Formula; Symmetry; System; Functional; Remark; Result; measured
monoclinic Be2Si2P3As; C2; -; DFT (r2SCAN); -; "a-axis length 11.52 Å; unit-cell parameter b 5.167 Å; c-axis length 5.173 Å; theoretical density 2.919 g/cm3; average nearest-neighbor distance 2.203 Å; β (conventional cell) 116.5 deg"; -
triclinic C14H22Cl2Cu2N4O2; P-1; 2 GPa; r2SCAN+D3(BJ); -; "a-axis length 3.856 Å; unit-cell parameter b 8.180 Å; c-axis length 12.51 Å; theoretical density 2.060 g/cm3; average nearest-neighbor distance 1.229 Å; shortest center-to-vertex distance in the N coordination polyhedron 1.340 Å"; -
tetragonal cobalt distannide; I4/mcm; -; DFT (r2SCAN); -; "a-axis length 6.316 Å; c-axis length 5.429 Å; theoretical density 9.088 g/cm3; average nearest-neighbor distance 2.716 Å"; a = 6.36 Å (tI12)
trigonal Co8NiAg; P3m1; -; DFT-PBEsol; -; "a-axis length 2.509 Å; c-axis length 20.27 Å; theoretical density 9.584 g/cm3; average nearest-neighbor distance 2.419 Å"; -
tetragonal LuAgS2; I41md; 1.5 GPa; hybrid DFT (HSE06); -; "a-axis length 5.325 Å; c-axis length 11.78 Å; theoretical density 6.899 g/cm3; average nearest-neighbor distance 2.660 Å; shortest center-to-vertex distance in the Lu coordination polyhedron 2.652 Å; first-shell Lu bond distance (max.) 2.701 Å"; -
tetragonal SrMnSb; P4/nmm; 4.5 GPa; DFT-PBEsol; -; "a-axis length 4.406 Å; c-axis length 7.315 Å; theoretical density 6.181 g/cm3; average nearest-neighbor distance 2.874 Å; mean distance between the antimony site and the 4 closest atoms 2.693 Å"; -
orthorhombic NaSb3O4Br2; Amm2; -; hybrid DFT (HSE06); -; "a-axis length 5.369 Å; unit-cell parameter b 5.381 Å; c-axis length 12.55 Å; theoretical density 5.606 g/cm3; average nearest-neighbor distance 2.372 Å"; -
orthorhombic Sc2Ga3; Immm; +0.5% isotropic strain within the (100) plane; DFT (r2SCAN); -; "a-axis length 3.880 Å; unit-cell parameter b 5.735 Å; c-axis length 8.465 Å; theoretical density 5.273 g/cm3; average nearest-neighbor distance 2.660 Å; shortest center-to-vertex distance in the Ga coordination polyhedron 2.469 Å"; -
orthorhombic LiMgCu12Al2; Imm2; +0.8% isotropic strain within the (010) plane; DFT (r2SCAN); -; "a-axis length 5.207 Å; unit-cell parameter b 8.416 Å; c-axis length 8.984 Å; theoretical density 7.151 g/cm3; average nearest-neighbor distance 2.552 Å; shortest center-to-vertex distance in the Li coordination polyhedron 2.563 Å"; -
cubic ZrRuCoGe; F-43m; -; DFT (r2SCAN); -; "a-axis length 6.171 Å; theoretical density 9.156 g/cm3; average nearest-neighbor distance 2.672 Å"; -
monoclinic Ga2As2Se3Te3; P2/m; -; DFT (r2SCAN); -; "a-axis length 6.738 Å; unit-cell parameter b 3.910 Å; c-axis length 10.09 Å; theoretical density 5.814 g/cm3; average nearest-neighbor distance 2.667 Å; β (conventional cell) 102.5 deg"; -
triclinic C4H4N2O3; P-1; -; HSE06+D3; -; "a-axis length 4.577 Å; unit-cell parameter b 7.010 Å; c-axis length 7.334 Å; theoretical density 1.833 g/cm3; average nearest-neighbor distance 1.119 Å; shortest center-to-vertex distance in the N coordination polyhedron 1.030 Å"; a = 4.62, b = 7.049, c = 7.345 Å (single crystal, 150 K, single-crystal X-ray diffraction, on the paper's own axes)
orthorhombic C3H5N3O8; Cmc21; -; r2SCAN+D3(BJ); -; "a-axis length 13.97 Å; unit-cell parameter b 9.452 Å; c-axis length 5.729 Å; theoretical density 1.853 g/cm3; average nearest-neighbor distance 1.179 Å; shortest center-to-vertex distance in the C coordination polyhedron 1.087 Å"; a = 14.046, b = 9.607, c = 5.903 Å (293 K, diffraction, on the paper's own axes)
trigonal TiSnTaS6; P3m1; -; r2SCAN+D3(BJ); -; "a-axis length 3.481 Å; c-axis length 17.56 Å; theoretical density 4.865 g/cm3; average nearest-neighbor distance 2.481 Å; shortest center-to-vertex distance in the Ti coordination polyhedron 2.434 Å; first-shell Ti bond distance (max.) 2.438 Å"; -
tetragonal Cs2ScI5; P4/mmm; under uniaxial strain of +1.5% in the [001] direction; hybrid DFT (HSE06); -; "a-axis length 8.438 Å; c-axis length 5.866 Å; theoretical density 3.758 g/cm3; average nearest-neighbor distance 3.203 Å; shortest center-to-vertex distance in the I coordination polyhedron 2.865 Å; first-shell I bond distance (max.) 2.933 Å"; -
rhombohedral K2MnGeF6; R-3; +1% isotropic strain within the (0001) plane; hybrid DFT (HSE06); -; "a-axis length 6.170 Å; c-axis length 14.57 Å; theoretical density 3.316 g/cm3; average nearest-neighbor distance 2.262 Å; shortest center-to-vertex distance in the F coordination polyhedron 2.127 Å; first-shell F bond distance (max.) 2.237 Å"; -
tetragonal Ta4Pt5Pd; P4/mmm; -; DFT (r2SCAN); -; "a-axis length 2.809 Å; c-axis length 20.23 Å; theoretical density 18.78 g/cm3; average nearest-neighbor distance 2.793 Å; shortest center-to-vertex distance in the Pd coordination polyhedron 2.809 Å; first-shell Pd bond distance (max.) 2.854 Å"; -
monoclinic Cd3SnSi2O8; C2/m; -; hybrid DFT (HSE06); doubtful: two programs disagree under PBEsol; a-axis length 11.96 Å; -
trigonal W2Re2S5Te3; P3m1; -; r2SCAN+D3(BJ); -; "a-axis length 3.235 Å; c-axis length 26.43 Å; theoretical density 8.894 g/cm3; average nearest-neighbor distance 2.508 Å; shortest center-to-vertex distance in the Te coordination polyhedron 2.698 Å; first-shell Te bond distance (max.) 2.779 Å"; -
Pt2NiAl3; P-4m2; at 4 GPa; DFT (r2SCAN); -; "a-axis length 4.028 Å; c-axis length 5.930 Å; theoretical density 9.144 g/cm3; average nearest-neighbor distance 2.499 Å; shortest center-to-vertex distance in the Ni coordination polyhedron 2.505 Å; first-shell Ni bond distance (max.) 2.505 Å"; -
elpasolite Cs2NaSmCl6; -; 8 GPa; DFT-PBEsol; -; "a-axis length 9.997 Å; theoretical density 4.334 g/cm3; average nearest-neighbor distance 2.677 Å; shortest center-to-vertex distance in the Cl coordination polyhedron 2.451 Å; first-shell Cl bond distance (max.) 2.547 Å; relative volume change -19.51 %"; Cs2NaSmCl6 (cubic elpasolite, Fm-3m) at ambient pressure: a = 10.834 Å (300 K)
monoclinic La3Cu2Sn4; C2/m; -; DFT (r2SCAN); -; "a-axis length 11.94 Å; unit-cell parameter b 4.576 Å; c-axis length 9.005 Å; theoretical density 7.028 g/cm3; average nearest-neighbor distance 2.779 Å; β (conventional cell) 101.9 deg"; -
rhombohedral Ti2CoNiSi2; R3m; -; DFT (r2SCAN); -; "a-axis length 3.854 Å; c-axis length 20.29 Å; theoretical density 5.145 g/cm3; average nearest-neighbor distance 2.347 Å; shortest center-to-vertex distance in the Ni coordination polyhedron 2.351 Å; first-shell Ni bond distance (max.) 2.387 Å"; -
willemite-type zinc germanate; -; under uniaxial strain of -1% in the [0001] direction; hybrid DFT (HSE06); -; "a-axis length 14.35 Å; c-axis length 9.456 Å; theoretical density 4.743 g/cm3; average nearest-neighbor distance 1.806 Å; shortest center-to-vertex distance in the Zn coordination polyhedron 1.943 Å; first-shell Zn bond distance (max.) 1.984 Å"; unstrained Zn2GeO4 (R-3): a = 14.19, c = 9.46 Å, density = 4.823 g/cm³